Within MACE-MPA-0 (machine-learned potential), C2SiTi [R3m, #160] is found to have a formation energy of -0.07 eV/atom. Within PET-OMat-S (machine-learned potential), SrPt2As2 [P4/nmm] (-2.4% biaxial strain in the (100) plane) is found to have a volume of 20.1 Å³/atom. GaInO6Sc2 [R3, #146] ((11-20) plane strained biaxially by +2%) was studied in DFT (PBEsol), where its electron effective mass equals 0.46 m_e. Within PW91, Ba3N [P63/mcm] (+0.5% uniaxial strain along [0001]) is found to have a density of states within about 0.2 eV of the Fermi level of 0.778 states/eV per atom. Within PBE+U, Ca2O8Si2V [P4bm, #100] is found to have a formation energy of -3.14 eV/atom. Co2GaSn [P4/mmm] was studied in SevenNet-l3i5 (machine-learned potential) (remark: doubtful: it relaxed to a cell whose proportions differ from the given one's by over 8%), where its shear modulus (Hill average) equals 39.16 GPa, its Young's modulus (Hill average) equals 107.2 GPa, its elastic constant C11 equals 202.9 GPa, its elastic constant C12 equals 108.5 GPa, its elastic constant C13 equals 103.5 GPa and its elastic constant C33 equals 182.8 GPa. Within GLLB-SC, AlIn3N6Sc2 [P1, #1] ((010) plane strained biaxially by +1.5%) is found to have a computed band gap of 2.88 eV. FeLaO3 [R3m, #160] was studied in vdW-DF-C09, where its largest spin moment on one atom equals 3.514 μB. In the lab, FeLaO3 (orthorhombic perovskite, Pnma) shows an ordered moment of 3.9 μB (for Fe). Within r2SCAN+D3(BJ)-ATM, ordered GaSe0.625S0.375 [P3m1, #156] is found to have an electron effective mass of 0.22 m_e. Within SCAN, Ba3Sb [Fm-3m, #225] is found to have a volume of 41.6 Å³/atom. Within MACE-MPA-0 (machine-learned potential), dhcp Pd is found to have a volume of 15.6 Å³/atom. Measurements on Pd (Fm-3m) find a volume of 14.71 Å³/atom (diffraction). Within DFT (PBE), O6Pb2SnZr [P4/mmm, #123] (remark: doubtful) is found to have a hole mass (harmonic mean over directions) of 1.655 m_e.